When tetragonal AlNbO₄ (I4̄m2) (+2% biaxial strain in the (001) plane) is calculated with SCAN, the average volume per atom is 11.6 Å³ per atom.

When rhombohedral CsAuF₆ (R3̄m) (+1% biaxial strain in the (0001) plane) is calculated with SCAN+rVV10, the average volume per atom is 17.7 Å³ per atom.

When Sr2ZrAlO6 (Fm-3m) is calculated with r²SCAN, the average volume per atom is 12.5 Å³ per atom.

We ran MACE-MPA-0 (machine-learned potential) on CaAu2In (I4/mmm) and found that its average volume per atom is 21.9 Å³ per atom.

When trigonal TaNb₃C₂P₂ (P3m1) is calculated with GGA-PBEsol, the average volume per atom is 13.3 Å³ per atom.

We ran AM05 on hexagonal Sc₃Al₄Ge₂ (P6̄2m) and found that its average volume per atom is 17.7 Å³ per atom.

When tetragonal MgCdSc₈Zr₂ (I4/mmm) is calculated with r²SCAN, the average volume per atom is 23.7 Å³ per atom.

We ran GGA-PBEsol on rhombohedral Al₂PSb (R3m) and found that its average volume per atom is 24.7 Å³ per atom.

When tetragonal V₂Cr₃ (I4/mmm) (-1% biaxial strain in the (110) plane) is calculated with HSE06, the average volume per atom is 11.7 Å³ per atom.

We ran BLYP on cubic CdZn₃Te₄ (P4̄3m) and found that its average volume per atom is 33.3 Å³ per atom.

As measured, unstrained ZrS (P4/nmm) has a volume of 19.88 Å³/atom (diffraction). When WC-type ZrS (+1% biaxial strain in the (10-10) plane) is calculated with HISS, the average volume per atom is 17.7 Å³ per atom.

We ran r²SCAN on In2Al2As3Bi (Amm2) and found that its average volume per atom is 27.7 Å³ per atom.

Measurements on AlN (P63mc) at ambient pressure find a volume of 10.43 Å³/atom (diffraction). We ran GGA-PBEsol on zinc blende AlN (at 6 GPa) and found that its average volume per atom is 10.2 Å³ per atom.

We ran HSE06+D3 on In3Ga3SeS2Te3 (P1) and found that its average volume per atom is 29.7 Å³ per atom.

When rhombohedral GeSiCSn (R3m) is calculated with PET-OMat-S (machine-learned potential), the average volume per atom is 19.0 Å³ per atom.

When tetragonal TiSiO₄ (I4̄) is calculated with rigid-ion Morse (force field), the average volume per atom is 20.0 Å³ per atom.

We ran GGA-PBEsol on monoclinic Mg₂Zn₂SeS₃ (C2) and found that its average volume per atom is 21.6 Å³ per atom.

We ran PET-MAD-S 1.6 (machine-learned potential) on Cu2SnS2Se (Imm2) and found that its average volume per atom is 21.0 Å³ per atom.

Experiment gives Rb2PbCl6 (Fm-3m) a volume of 29.46 Å³/atom (diffraction). We ran MS-B86bl on Rb2PbCl6 (Fm-3m) and found that its average volume per atom is 35.9 Å³ per atom.

We ran r2SCAN+D3(BJ) on trigonal Hf₂ZrS₄Te₂ (P3m1) (at 2 GPa) and found that its average volume per atom is 23.7 Å³ per atom.

We ran HSE06 on tetragonal TiAuZn₂ (P4/mmm) and found that its average volume per atom is 15.8 Å³ per atom.

We ran optB86b-vdW on tetragonal LiAu₂SbS₄ (I4̄) and found that its average volume per atom is 22.9 Å³ per atom.

When cubic Ti₃AlC (Pm3̄m) is calculated with LDA, the average volume per atom is 13.9 Å³ per atom.

When orthorhombic Ga₂Al₂PSb₃ (Fmm2) is calculated with MS1, the average volume per atom is 26.9 Å³ per atom.

Measurements on unstrained Ru (P63/mmc) find a volume of 13.55 Å³/atom (diffraction). We ran HSE06 on hcp Ru (P63/mmc) (+3% uniaxial strain along [0001]) and found that its average volume per atom is 13.4 Å³ per atom.

We ran LDA on Cd2Hg2SeTe3 (R3m) and found that its average volume per atom is 32.0 Å³ per atom.

When monoclinic Zn₂Cd₂STe₃ (C2) is calculated with AM05, the average volume per atom is 28.7 Å³ per atom.

We ran GGA-PBEsol on trigonal Be₂CdZnS₄ (P3m1) and found that its average volume per atom is 17.8 Å³ per atom.

We ran PET-OMAD-S (machine-learned potential) on hexagonal Ti₄C₂SiSn (P6̄m2) and found that its average volume per atom is 13.6 Å³ per atom.

Experiment gives LaPd2Al3 (P6/mmm) a volume of 18.51 Å³/atom (diffraction). We ran r2SCAN+rVV10 on hexagonal LaPd₂Al₃ (P6/mmm) and found that its average volume per atom is 18.4 Å³ per atom.

When rhombohedral Sn₃TeSe₅ (R3) is calculated with r2SCAN+rVV10+SOC, the average volume per atom is 27.5 Å³ per atom.

Experimentally, Ca3NBi (Pm-3m) has a volume of 23.36 Å³/atom (diffraction). When antiperovskite Ca₃NBi (Pm3̄m) is calculated with AM05, the average volume per atom is 22.9 Å³ per atom.